Relaxed structures from a DFT study of Ag on Dy's site in Dy2O3 (Ia-3)

They can include metastable forms and reference structures, such as a clean host or a free molecule. Learned potentials proposed many of the starting structures, and made any amorphous part.

A periodic cell (1 Ag, 31 Dy and 48 O atoms, charge -1, net moment 1 μB), relaxed in HSE06:
80
Lattice="0 0 -10.5989 0 10.5989 0 10.5989 0 0" pbc="T T T"
Dy 7.957 2.305 -10.583
Dy 2.632 2.971 -10.591
O 3.802 1.377 -9.551
O 6.783 3.934 -9.556
O 1.494 6.673 -9.56
O 9.084 9.252 -9.555
O 1.05 3.813 -9.221
O 6.351 6.806 -9.238
O 4.258 9.114 -9.223
O 6.634 1.035 -9.097
O 9.399 1.672 -9.105
O 3.923 4.258 -9.103
O 9.227 6.352 -9.11
O 1.361 9.575 -9.144
Dy 5.293 2.65 -8.289
Dy 10.594 7.995 -8.332
Dy 2.97 0.01 -7.972
Dy 8.311 0.043 -7.974
Dy 2.304 5.309 -7.952
Dy 7.612 5.297 -7.957
Dy 10.59 2.656 -7.602
Dy 5.307 7.964 -7.618
O 1.371 1.048 -6.795
O 9.223 4.268 -6.783
O 3.936 6.348 -6.81
O 6.676 9.568 -6.801
O 4.247 1.5 -6.669
O 6.344 3.8 -6.668
O 1.031 6.811 -6.689
O 9.557 9.112 -6.685
O 6.797 6.671 -6.353
O 3.8 9.232 -6.358
O 9.105 1.375 -6.293
O 1.516 3.947 -6.329
Dy 5.299 0 -5.302
Dy 10.598 0 -5.302
Dy 2.64 2.302 -5.288
Dy 7.954 2.992 -5.286
Dy -0.001 5.299 -5.301
Dy 5.298 5.299 -5.302
Dy 2.643 7.607 -5.318
Dy 7.956 8.296 -5.315
O 3.8 3.927 -4.251
O 9.081 6.652 -4.275
O 1.492 9.223 -4.31
O 6.796 1.367 -4.245
O 1.039 1.486 -3.919
O 9.566 3.787 -3.914
O 4.251 6.798 -3.936
O 6.349 9.098 -3.935
O 3.921 1.03 -3.803
O 6.661 4.25 -3.794
O 1.374 6.331 -3.82
O 9.225 9.55 -3.809
Dy 5.289 2.634 -2.986
Dy 0.007 7.942 -3.002
Dy 8.293 5.29 -2.652
Dy 2.985 5.301 -2.647
Dy 2.286 10.557 -2.63
Dy 7.626 10.588 -2.633
Dy 0.002 2.602 -2.271
Dy 5.303 7.947 -2.315
O 9.235 1.022 -1.459
O 1.369 4.246 -1.494
O 6.673 6.34 -1.501
O 1.195 8.929 -1.498
O 3.962 9.562 -1.508
O 6.338 1.484 -1.381
O 4.246 3.793 -1.365
O 9.547 6.785 -1.383
O 6.794 9.221 -1.052
O 1.513 1.347 -1.05
O 9.102 3.924 -1.045
O 3.813 6.665 -1.049
Dy 5.297 0 -0.003
Dy 5.298 5.299 -0.002
Dy 10.597 5.299 -0.002
Dy 7.964 7.626 -0.013
Dy 2.639 8.294 -0.021
Ag 10.597 10.596 -0.004

A periodic cell (1 Ag, 31 Dy and 48 O atoms, charge -2), relaxed in HSE06:
80
Lattice="0 0 -10.5989 0 10.5989 0 10.5989 0 0" pbc="T T T"
Ag 0.037 0.046 -10.555
Dy 7.956 7.617 -10.59
Dy 2.622 8.3 -10.577
O 6.785 3.921 -9.57
O 1.493 6.642 -9.564
O 3.797 1.377 -9.547
O 8.954 9.135 -9.416
O 1.052 3.798 -9.224
O 6.34 6.78 -9.228
O 4.304 9.11 -9.223
O 6.64 1.036 -9.107
O 9.404 1.649 -9.133
O 3.939 4.264 -9.092
O 9.219 6.292 -9.114
O 1.462 9.415 -8.961
Dy 5.3 2.641 -8.298
Dy 10.571 7.976 -8.307
Dy 8.3 0.025 -7.979
Dy 2.303 5.301 -7.96
Dy 7.608 5.277 -7.965
Dy 2.983 10.586 -7.959
Dy 10.584 2.643 -7.615
Dy 5.32 7.96 -7.613
O 1.375 1.054 -6.803
O 9.222 4.258 -6.783
O 3.936 6.345 -6.809
O 6.675 9.566 -6.789
O 4.264 1.509 -6.661
O 6.345 3.792 -6.665
O 1.03 6.786 -6.68
O 9.561 9.103 -6.646
O 9.108 1.378 -6.294
O 1.508 3.94 -6.337
O 6.804 6.661 -6.35
O 3.817 9.223 -6.344
Dy 10.597 0 -5.302
Dy 2.641 2.302 -5.301
Dy 7.96 2.988 -5.278
Dy 5.298 5.298 -5.303
Dy 10.595 5.299 -5.302
Dy 2.636 7.609 -5.325
Dy 7.955 8.294 -5.304
Dy 5.297 10.597 -5.302
O 6.779 1.373 -4.261
O 3.79 3.936 -4.254
O 9.086 6.657 -4.267
O 1.486 9.219 -4.312
O 1.036 1.495 -3.959
O 9.566 3.812 -3.925
O 4.251 6.804 -3.941
O 6.333 9.088 -3.943
O 3.92 1.031 -3.815
O 6.659 4.252 -3.796
O 1.372 6.34 -3.823
O 9.22 9.543 -3.803
Dy 5.277 2.637 -2.992
Dy 0.011 7.956 -2.984
Dy 7.618 0.012 -2.644
Dy 2.986 5.323 -2.64
Dy 8.293 5.294 -2.645
Dy 2.293 10.569 -2.626
Dy 0.02 2.619 -2.3
Dy 5.295 7.956 -2.308
O 9.135 1.182 -1.642
O 1.376 4.302 -1.493
O 6.657 6.334 -1.513
O 1.192 8.948 -1.473
O 3.955 9.562 -1.498
O 6.289 1.487 -1.383
O 4.256 3.818 -1.379
O 9.542 6.797 -1.381
O 1.643 1.464 -1.19
O 6.797 9.22 -1.059
O 9.103 3.955 -1.039
O 3.812 6.676 -1.035
Dy 5.298 -0.001 -0.003
Dy 7.972 2.294 -0.033
Dy 2.642 2.985 -0.014
Dy -0.001 5.298 -0.004
Dy 5.299 5.298 -0.003

A periodic cell (1 Ag, 31 Dy and 48 O atoms, charge -3, net moment 1 μB), relaxed in HSE06 with forces of up to 0.15 eV/Å left:
80
Lattice="0 0 -10.5989 0 10.5989 0 10.5989 0 0" pbc="T T T"
Dy 2.605 2.953 -10.55
Dy 7.954 7.617 -10.589
Dy 2.619 8.29 -10.581
Ag 0.549 0.535 -10.06
O 3.895 1.391 -9.592
O 6.78 3.921 -9.581
O 1.49 6.634 -9.587
O 8.949 9.119 -9.403
O 1.017 3.882 -9.204
O 6.333 6.774 -9.229
O 4.316 9.115 -9.237
O 6.647 1.009 -9.119
O 9.297 1.726 -9.087
O 3.934 4.26 -9.078
O 9.206 6.282 -9.125
O 1.52 9.285 -8.871
Dy 5.321 2.63 -8.318
Dy 10.548 7.952 -8.295
Dy 2.966 0.045 -8.003
Dy 8.303 0.015 -7.99
Dy 2.292 5.309 -7.966
Dy 7.617 5.261 -7.969
Dy 0.059 2.591 -7.643
Dy 5.31 7.969 -7.62
O 9.237 4.249 -6.791
O 3.941 6.343 -6.811
O 6.682 9.556 -6.795
O 1.405 1.003 -6.714
O 4.273 1.518 -6.675
O 6.356 3.785 -6.669
O 1.027 6.766 -6.675
O 9.556 9.081 -6.635
O 6.804 6.651 -6.356
O 9.129 1.359 -6.291
O 1.53 3.922 -6.336
O 3.817 9.223 -6.346
Dy 2.643 2.278 -5.287
Dy 7.98 2.977 -5.299
Dy 0.005 5.273 -5.31
Dy 5.3 5.287 -5.308
Dy 2.639 7.603 -5.335
Dy 7.955 8.276 -5.304
Dy 5.298 10.591 -5.323
Dy 10.597 10.58 -5.293
O 6.787 1.367 -4.275
O 3.798 3.927 -4.253
O 9.09 6.638 -4.278
O 1.483 9.192 -4.313
O 1.022 1.477 -3.962
O 6.33 9.078 -3.959
O 9.568 3.8 -3.927
O 4.252 6.791 -3.945
O 3.933 1.015 -3.829
O 6.664 4.24 -3.804
O 1.38 6.321 -3.821
O 9.219 9.515 -3.795
Dy 5.274 2.627 -2.992
Dy 0.018 7.941 -2.98
Dy 7.629 0.005 -2.654
Dy 8.289 5.291 -2.653
Dy 2.99 5.296 -2.627
Dy 2.313 10.535 -2.644
Dy 0.028 2.606 -2.305
Dy 5.304 7.943 -2.319
O 9.132 1.192 -1.659
O 1.372 4.304 -1.48
O 6.651 6.317 -1.518
O 1.205 8.936 -1.476
O 3.973 9.543 -1.515
O 6.295 1.47 -1.403
O 4.262 3.804 -1.373
O 9.527 6.801 -1.389
O 1.737 1.508 -1.311
O 9.094 3.96 -1.053
O 6.814 9.206 -1.081
O 3.813 6.669 -1.041
Dy 7.965 2.3 -0.061
Dy 5.285 5.284 -0.005
Dy 10.593 5.303 -0.013
Dy 5.316 10.583 -0.016

A periodic cell (1 Ag, 31 Dy and 48 O atoms, charge -4), relaxed in HSE06 with forces of up to 0.13 eV/Å left:
80
Lattice="0 0 -10.5989 0 10.5989 0 10.5989 0 0" pbc="T T T"
Dy 5.263 5.303 -10.592
Dy 7.949 7.624 -10.583
Dy 2.584 2.924 -10.539
Dy 2.6 8.305 -10.535
Ag 0.641 0.567 -10.01
O 3.926 1.422 -9.602
O 6.754 3.932 -9.593
O 1.466 6.602 -9.635
O 8.966 9.124 -9.409
O 4.361 9.132 -9.257
O 1.004 3.891 -9.193
O 6.337 6.778 -9.221
O 6.626 0.982 -9.13
O 3.927 4.263 -9.072
O 9.183 6.27 -9.125
O 9.132 1.885 -8.991
O 1.71 9.008 -8.572
Dy 5.325 2.625 -8.324
Dy 10.535 7.93 -8.27
Dy 8.308 0.034 -8.008
Dy 2.941 0.063 -8.03
Dy 7.611 5.244 -7.967
Dy 2.276 5.312 -7.982
Dy 0.071 2.561 -7.672
Dy 5.306 7.982 -7.623
O 9.23 4.254 -6.771
O 3.935 6.34 -6.822
O 6.698 9.557 -6.807
O 1.42 0.995 -6.7
O 4.269 1.526 -6.68
O 6.352 3.78 -6.661
O 0.994 6.717 -6.667
O 9.539 9.062 -6.636
O 6.796 6.646 -6.352
O 9.127 1.34 -6.272
O 1.536 3.911 -6.343
O 3.856 9.217 -6.318
Dy 2.627 7.605 -5.371
Dy 5.312 0.003 -5.343
Dy 2.627 2.268 -5.283
Dy 7.986 2.97 -5.296
Dy 0.012 5.243 -5.297
Dy 5.284 5.283 -5.311
Dy 7.952 8.271 -5.306
Dy 10.598 10.559 -5.31
O 6.787 1.374 -4.268
O 3.78 3.931 -4.25
O 9.09 6.629 -4.276
O 1.479 9.176 -4.322
O 0.97 1.463 -3.999
O 4.244 6.799 -3.952
O 6.335 9.083 -3.96
O 3.937 0.993 -3.864
O 9.563 3.787 -3.911
O 6.649 4.239 -3.804
O 1.381 6.325 -3.826
O 9.22 9.502 -3.791
Dy 5.242 2.624 -2.992
Dy 0.024 7.935 -2.974
Dy 7.638 0.015 -2.658
Dy 8.278 5.288 -2.654
Dy 2.327 10.521 -2.656
Dy 2.98 5.309 -2.612
Dy 0.055 2.598 -2.306
Dy 5.296 7.95 -2.322
O 9.147 1.191 -1.652
O 1.972 1.68 -1.56
O 1.347 4.348 -1.48
O 6.641 6.325 -1.517
O 1.2 8.939 -1.462
O 3.97 9.539 -1.526
O 6.29 1.475 -1.423
O 4.28 3.842 -1.377
O 9.508 6.806 -1.39
O 9.074 3.96 -1.068
O 6.82 9.212 -1.092
O 3.8 6.697 -1.028
Dy 7.949 2.32 -0.077
Dy 10.568 5.29 -0.013
Dy 5.306 10.595 -0.035

A periodic cell (1 Ag, 31 Dy and 48 O atoms), relaxed in HSE06 with forces of up to 0.13 eV/Å left:
80
Lattice="0 0 -10.5989 0 10.5989 0 10.5989 0 0" pbc="T T T"
Ag 0.004 0.004 -10.597
Dy 5.306 0.007 -10.593
Dy 8.009 2.262 -10.573
Dy 0.006 5.306 -10.593
Dy 5.306 5.305 -10.593
Dy 7.933 7.593 -10.587
O 6.835 3.909 -9.562
O 3.83 1.389 -9.544
O 1.483 6.729 -9.55
O 8.898 9.08 -9.373
O 9.692 1.335 -9.291
O 1.05 3.817 -9.226
O 6.326 6.786 -9.217
O 4.194 9.111 -9.229
O 1.235 9.69 -9.208
O 6.7 1.049 -9.096
O 3.958 4.285 -9.069
O 9.233 6.296 -9.094
Dy 5.322 2.662 -8.289
Dy 10.536 7.968 -8.311
Dy 2.974 0.041 -7.959
Dy 2.306 5.334 -7.953
Dy 7.611 5.293 -7.942
Dy 8.285 10.554 -7.933
Dy 0.036 2.638 -7.62
Dy 5.289 7.954 -7.611
O 1.384 1.049 -6.791
O 9.242 4.243 -6.8
O 3.925 6.361 -6.784
O 6.66 9.547 -6.773
O 4.254 1.491 -6.687
O 6.356 3.795 -6.655
O 1.032 6.813 -6.673
O 9.57 9.09 -6.621
O 9.126 1.383 -6.37
O 1.5 3.933 -6.36
O 3.781 9.252 -6.353
O 6.797 6.675 -6.341
Dy 0.006 0.006 -5.293
Dy 5.305 0.006 -5.293
Dy 2.662 2.327 -5.302
Dy 7.978 2.983 -5.292
Dy 0.006 5.305 -5.293
Dy 5.305 5.305 -5.294
Dy 2.633 7.628 -5.293
Dy 7.949 8.284 -5.285
O 6.83 1.359 -4.234
O 3.814 3.936 -4.247
O 9.11 6.678 -4.226
O 1.484 9.228 -4.216
O 1.042 1.521 -3.965
O 9.579 3.798 -3.914
O 4.255 6.815 -3.931
O 6.356 9.119 -3.901
O 3.951 1.065 -3.813
O 6.686 4.251 -3.803
O 1.367 6.368 -3.787
O 9.226 9.561 -3.796
Dy 5.322 2.657 -2.977
Dy 10.575 7.974 -2.965
Dy 2.326 0.056 -2.655
Dy 2.999 5.319 -2.644
Dy 8.305 5.277 -2.634
Dy 7.636 10.571 -2.627
Dy 0.074 2.644 -2.277
Dy 5.289 7.95 -2.299
O 1.378 4.315 -1.491
O 6.652 6.326 -1.519
O 3.912 9.563 -1.49
O 9.371 0.927 -1.385
O 6.415 1.5 -1.357
O 4.284 3.826 -1.371
O 9.56 6.795 -1.361
O 0.919 9.276 -1.295
O 1.711 1.53 -1.213
O 9.129 3.884 -1.034
O 3.776 6.702 -1.025
O 6.781 9.222 -1.043
Dy 2.678 3.018 -0.001
Dy 2.603 8.349 -0.014

The host's own cell (Dy2O3), relaxed in DD-RSH-CAM with the lattice held:
{"group": "Ia-3", "cell": {"a": 10.599}, "sites": [["Dy", "8b", 0.25, 0.25, 0.25], ["Dy", "24d", 0, 0.25, 0.4678], ["O", "48e", 0.1088, 0.1513, 0.6206]]}

A periodic cell (1 Ag, 31 Dy and 48 O atoms, charge +2), relaxed in DD-RSH-CAM:
80
Lattice="0 0 -10.5989 0 10.5989 0 10.5989 0 0" pbc="T T T"
Ag 0.006 0.007 -10.592
Dy 5.306 0.006 -10.592
Dy 7.945 2.331 -10.569
Dy 0.006 5.306 -10.593
Dy 5.305 5.305 -10.593
Dy 2.645 2.989 -10.549
O 9.354 9.307 -9.685
O 3.83 1.382 -9.552
O 6.814 3.933 -9.552
O 1.499 6.69 -9.532
O 9.705 1.361 -9.397
O 1.051 3.828 -9.216
O 6.358 6.827 -9.239
O 4.19 9.114 -9.218
O 6.723 1.052 -9.104
O 3.927 4.245 -9.101
O 9.209 6.374 -9.115
O 1.453 9.464 -8.947
Dy 5.333 2.671 -8.285
Dy 10.575 7.853 -8.245
Dy 8.345 10.577 -7.978
Dy 3.076 0.082 -7.876
Dy 2.333 5.309 -7.927
Dy 7.608 5.317 -7.941
Dy 0.05 2.651 -7.621
Dy 5.294 7.953 -7.609
O 1.397 1.043 -6.78
O 9.248 4.251 -6.823
O 3.929 6.364 -6.775
O 6.69 9.568 -6.828
O 6.359 3.819 -6.676
O 9.557 9.098 -6.692
O 4.281 1.529 -6.649
O 1.06 6.795 -6.645
O 9.119 1.368 -6.427
O 1.494 3.913 -6.348
O 6.796 6.682 -6.348
O 3.807 9.248 -6.324
Dy 0.005 0.006 -5.293
Dy 5.305 0.006 -5.294
Dy 2.663 2.325 -5.265
Dy 7.954 2.987 -5.324
Dy 0.006 5.305 -5.293
Dy 5.305 5.306 -5.293
Dy 2.657 7.624 -5.264
Dy 7.947 8.287 -5.321
O 6.802 1.364 -4.263
O 3.815 3.93 -4.239
O 9.118 6.699 -4.239
O 1.491 9.243 -4.161
O 1.054 1.513 -3.894
O 9.55 3.815 -3.942
O 4.251 6.792 -3.911
O 6.329 9.083 -3.938
O 3.921 1.043 -3.759
O 6.682 4.248 -3.812
O 1.362 6.361 -3.764
O 9.214 9.567 -3.808
Dy 5.316 2.66 -2.978
Dy 10.561 7.96 -2.964
Dy 8.278 5.303 -2.66
Dy 7.535 10.529 -2.712
Dy 2.265 0.033 -2.608
Dy 3.002 5.294 -2.646
Dy 0.035 2.757 -2.342
Dy 5.278 7.939 -2.302
O 9.157 1.147 -1.64
O 1.401 4.236 -1.472
O 6.684 6.366 -1.486
O 3.889 9.559 -1.483
O 6.42 1.497 -1.37
O 9.559 6.784 -1.37
O 4.252 3.783 -1.348
O 0.906 9.251 -1.189
O 9.111 3.921 -1.055
O 3.797 6.678 -1.035
O 6.78 9.229 -1.035
O 1.258 1.305 -0.901
Dy 7.965 7.624 -0.038
Dy 2.665 8.279 -0.02

A periodic cell (1 Ag, 31 Dy and 48 O atoms, charge +1, net moment 1 μB), relaxed in DD-RSH-CAM with forces of up to 0.12 eV/Å left:
80
Lattice="0 0 -10.5989 0 10.5989 0 10.5989 0 0" pbc="T T T"
Dy 5.3 0.009 -10.592
Dy 7.999 2.255 -10.575
Dy 2.67 3.013 -10.595
Dy 0.009 5.31 -10.59
Dy 5.293 5.293 -10.591
Ag 0.009 10.597 -10.59
O 6.843 3.917 -9.557
O 3.841 1.394 -9.546
O 1.499 6.722 -9.535
O 9.001 9.174 -9.487
O 9.696 1.27 -9.29
O 1.039 3.82 -9.223
O 6.333 6.802 -9.233
O 4.177 9.116 -9.231
O 1.214 9.691 -9.224
O 6.71 1.05 -9.088
O 3.956 4.279 -9.072
O 9.219 6.421 -9.093
Dy 5.322 2.668 -8.283
Dy 0.024 7.943 -8.27
Dy 2.98 0.056 -7.96
Dy 8.268 0.019 -7.861
Dy 2.323 5.314 -7.942
Dy 7.617 5.312 -7.939
Dy 0.053 2.64 -7.617
Dy 5.271 7.952 -7.612
O 1.382 1.043 -6.783
O 9.25 4.248 -6.816
O 3.92 6.361 -6.776
O 6.657 9.547 -6.784
O 4.255 1.492 -6.685
O 6.365 3.811 -6.664
O 1.05 6.814 -6.665
O 9.539 9.104 -6.677
O 9.118 1.393 -6.374
O 1.499 3.924 -6.36
O 6.783 6.68 -6.35
O 3.774 9.251 -6.358
Dy 0.016 0.003 -5.284
Dy 5.293 0.004 -5.286
Dy 2.666 2.323 -5.296
Dy 7.967 2.997 -5.292
Dy 0.01 5.297 -5.287
Dy 5.301 5.301 -5.294
Dy 2.647 7.627 -5.273
Dy 7.94 8.275 -5.293
O 6.831 1.359 -4.241
O 3.813 3.932 -4.24
O 9.11 6.675 -4.234
O 1.478 9.227 -4.207
O 1.037 1.514 -3.955
O 9.577 3.795 -3.913
O 4.257 6.806 -3.923
O 6.358 9.115 -3.902
O 3.945 1.063 -3.805
O 6.688 4.25 -3.805
O 1.366 6.367 -3.786
O 9.223 9.553 -3.818
Dy 5.325 2.656 -2.978
Dy 10.571 7.968 -2.972
Dy 2.315 0.061 -2.647
Dy 2.994 5.314 -2.642
Dy 8.313 5.258 -2.648
Dy 7.637 10.566 -2.638
Dy 0.069 2.64 -2.263
Dy 5.275 7.952 -2.307
O 1.371 4.31 -1.48
O 6.664 6.331 -1.513
O 3.906 9.561 -1.491
O 9.381 0.89 -1.351
O 6.426 1.491 -1.359
O 4.276 3.818 -1.369
O 9.549 6.776 -1.371
O 0.891 9.287 -1.278
O 1.67 1.506 -1.173
O 9.133 3.875 -1.024
O 3.781 6.7 -1.027
O 6.788 9.215 -1.034
Dy 7.892 7.544 -0.064
Dy 2.612 8.344 -0.024

A periodic cell (1 Ag, 31 Dy and 48 O atoms, net moment 2 μB), relaxed in DD-RSH-CAM:
80
Lattice="0 0 -10.5989 0 10.5989 0 10.5989 0 0" pbc="T T T"
Dy 7.966 2.274 -10.589
Dy 2.631 2.983 -10.576
Dy 5.289 5.302 -10.597
Dy 10.588 5.3 -10.597
O 6.8 3.924 -9.558
O 1.489 6.689 -9.56
O 9.131 9.256 -9.605
O 3.813 1.382 -9.549
O 9.597 1.459 -9.254
O 1.039 3.824 -9.219
O 6.342 6.81 -9.235
O 4.223 9.113 -9.226
O 6.678 1.04 -9.1
O 3.918 4.255 -9.095
O 9.216 6.369 -9.108
O 1.334 9.609 -9.141
Dy 5.306 2.655 -8.291
Dy 0 7.976 -8.326
Dy 2.97 0.024 -7.958
Dy 7.603 5.307 -7.954
Dy 8.317 10.592 -7.973
Dy 2.297 5.316 -7.946
Dy 0.013 2.643 -7.618
Dy 5.281 7.955 -7.613
O 1.37 1.051 -6.776
O 9.226 4.25 -6.806
O 3.915 6.352 -6.79
O 6.666 9.558 -6.81
O 4.244 1.505 -6.671
O 6.341 3.809 -6.672
O 1.032 6.811 -6.675
O 9.55 9.101 -6.687
O 9.102 1.375 -6.366
O 6.782 6.676 -6.352
O 3.783 9.239 -6.35
O 1.493 3.929 -6.344
Dy 5.29 0.003 -5.299
Dy 10.59 0 -5.3
Dy 2.643 2.308 -5.281
Dy 7.943 2.987 -5.307
Dy 5.291 5.302 -5.298
Dy 10.59 5.3 -5.298
Dy 2.635 7.616 -5.294
Dy 7.936 8.294 -5.314
O 9.088 6.672 -4.255
O 6.799 1.364 -4.246
O 3.798 3.927 -4.248
O 1.479 9.227 -4.23
O 1.027 1.5 -3.911
O 9.546 3.79 -3.922
O 4.236 6.794 -3.925
O 6.334 9.099 -3.928
O 3.914 1.042 -3.788
O 6.664 4.248 -3.805
O 1.354 6.354 -3.791
O 9.21 9.553 -3.823
Dy 5.295 2.646 -2.985
Dy 10.563 7.96 -2.98
Dy 8.283 5.289 -2.652
Dy 2.263 0.013 -2.623
Dy 2.976 5.292 -2.644
Dy 7.608 10.575 -2.638
Dy 10.581 2.626 -2.271
Dy 5.277 7.947 -2.307
O 9.244 0.995 -1.458
O 1.362 4.235 -1.487
O 6.66 6.345 -1.5
O 3.901 9.56 -1.499
O 6.358 1.491 -1.372
O 4.239 3.794 -1.361
O 9.542 6.777 -1.378
O 0.984 9.142 -1.345
O 1.448 1.346 -0.991
O 9.089 3.913 -1.04
O 3.778 6.678 -1.042
O 6.766 9.22 -1.046
Dy 5.289 0.003 -0.001
Ag 10.588 0.001 -0.001
Dy 7.95 7.619 -0.024
Dy 2.614 8.328 -0.006

A periodic cell (1 Ag, 31 Dy and 48 O atoms, charge -1, net moment 1 μB), relaxed in DD-RSH-CAM:
80
Lattice="0 0 -10.5989 0 10.5989 0 10.5989 0 0" pbc="T T T"
Dy 7.96 2.303 -10.583
Dy 2.63 2.967 -10.592
O 6.782 3.932 -9.554
O 1.491 6.676 -9.558
O 9.095 9.259 -9.563
O 3.804 1.378 -9.55
O 1.051 3.815 -9.22
O 6.354 6.804 -9.237
O 4.255 9.115 -9.223
O 1.356 9.582 -9.156
O 6.636 1.037 -9.099
O 9.404 1.663 -9.107
O 3.921 4.255 -9.106
O 9.227 6.357 -9.112
Dy 5.294 2.65 -8.289
Dy 10.596 8.001 -8.334
Dy 2.967 0.008 -7.974
Dy 8.31 0.039 -7.976
Dy 2.304 5.31 -7.953
Dy 7.613 5.297 -7.957
Dy 10.59 2.655 -7.603
Dy 5.307 7.964 -7.619
O 1.372 1.05 -6.793
O 9.222 4.265 -6.781
O 3.934 6.351 -6.807
O 6.677 9.565 -6.799
O 4.244 1.497 -6.671
O 6.347 3.802 -6.669
O 1.032 6.81 -6.691
O 9.556 9.114 -6.687
O 6.795 6.673 -6.356
O 3.802 9.231 -6.361
O 9.106 1.375 -6.298
O 1.514 3.946 -6.332
Dy 5.299 -0.001 -5.302
Dy 10.598 -0.001 -5.302
Dy 2.64 2.302 -5.288
Dy 7.954 2.99 -5.286
Dy -0.001 5.299 -5.301
Dy 5.298 5.3 -5.301
Dy 2.642 7.608 -5.318
Dy 7.956 8.296 -5.315
O 9.083 6.653 -4.272
O 1.49 9.223 -4.305
O 6.795 1.367 -4.242
O 3.802 3.926 -4.249
O 1.04 1.484 -3.917
O 9.564 3.788 -3.912
O 4.249 6.796 -3.934
O 6.352 9.101 -3.932
O 3.92 1.033 -3.806
O 6.662 4.247 -3.796
O 1.375 6.333 -3.822
O 9.225 9.548 -3.811
Dy 5.289 2.634 -2.984
Dy 0.006 7.943 -3.001
Dy 8.293 5.289 -2.651
Dy 2.984 5.3 -2.647
Dy 2.287 10.56 -2.627
Dy 7.629 10.589 -2.63
Dy 0 2.597 -2.269
Dy 5.303 7.948 -2.315
O 1.369 4.242 -1.492
O 6.676 6.343 -1.498
O 1.19 8.937 -1.496
O 3.959 9.56 -1.506
O 9.241 1.014 -1.447
O 6.341 1.483 -1.381
O 4.243 3.795 -1.366
O 9.546 6.783 -1.384
O 3.814 6.666 -1.05
O 6.792 9.22 -1.054
O 1.502 1.34 -1.042
O 9.105 3.922 -1.046
Dy 5.298 0 -0.003
Dy 5.298 5.299 -0.002
Dy 10.597 5.299 -0.002
Dy 7.966 7.63 -0.012
Dy 2.636 8.296 -0.021
Ag 10.597 10.596 -0.004

A periodic cell (1 Ag, 31 Dy and 48 O atoms, charge -2), relaxed in DD-RSH-CAM:
80
Lattice="0 0 -10.5989 0 10.5989 0 10.5989 0 0" pbc="T T T"
Ag 0.034 0.042 -10.559
Dy 7.957 7.619 -10.588
Dy 2.621 8.299 -10.578
O 6.783 3.92 -9.567
O 1.491 6.643 -9.562
O 3.798 1.378 -9.545
O 8.956 9.133 -9.412
O 1.055 3.799 -9.223
O 6.342 6.778 -9.227
O 4.302 9.112 -9.222
O 6.641 1.038 -9.109
O 9.403 1.645 -9.132
O 3.937 4.261 -9.095
O 9.219 6.295 -9.115
O 1.463 9.414 -8.964
Dy 5.3 2.641 -8.298
Dy 10.573 7.977 -8.306
Dy 8.298 0.023 -7.979
Dy 2.303 5.302 -7.96
Dy 7.609 5.277 -7.964
Dy 2.981 10.585 -7.959
Dy 10.582 2.643 -7.617
Dy 5.32 7.96 -7.614
O 1.376 1.056 -6.801
O 9.22 4.256 -6.781
O 3.934 6.347 -6.807
O 6.675 9.563 -6.786
O 4.261 1.506 -6.663
O 6.347 3.794 -6.666
O 1.033 6.783 -6.681
O 9.559 9.105 -6.647
O 6.802 6.662 -6.351
O 9.11 1.379 -6.297
O 1.505 3.938 -6.34
O 3.82 9.222 -6.346
Dy 10.597 0 -5.302
Dy 2.641 2.302 -5.301
Dy 7.96 2.987 -5.278
Dy 5.298 5.298 -5.303
Dy 10.595 5.299 -5.303
Dy 2.636 7.61 -5.325
Dy 7.956 8.294 -5.305
Dy 5.297 10.597 -5.301
O 6.776 1.374 -4.259
O 3.792 3.935 -4.252
O 9.088 6.659 -4.264
O 1.485 9.219 -4.309
O 1.038 1.493 -3.958
O 9.563 3.815 -3.925
O 4.249 6.802 -3.939
O 6.336 9.091 -3.941
O 3.92 1.035 -3.817
O 6.66 4.25 -3.798
O 1.373 6.342 -3.825
O 9.219 9.541 -3.805
Dy 5.277 2.637 -2.991
Dy 0.012 7.957 -2.983
Dy 7.62 0.013 -2.643
Dy 2.985 5.323 -2.64
Dy 8.292 5.294 -2.645
Dy 2.294 10.57 -2.626
Dy 0.019 2.619 -2.302
Dy 5.295 7.956 -2.308
O 9.133 1.185 -1.64
O 1.377 4.3 -1.492
O 6.659 6.337 -1.511
O 1.195 8.95 -1.474
O 3.955 9.561 -1.495
O 6.292 1.485 -1.383
O 4.254 3.82 -1.38
O 9.54 6.795 -1.382
O 1.639 1.465 -1.191
O 6.795 9.219 -1.061
O 9.105 3.954 -1.041
O 3.815 6.676 -1.037
Dy 5.298 -0.001 -0.003
Dy 7.973 2.295 -0.031
Dy 2.642 2.984 -0.016
Dy 0 5.298 -0.004
Dy 5.299 5.298 -0.003
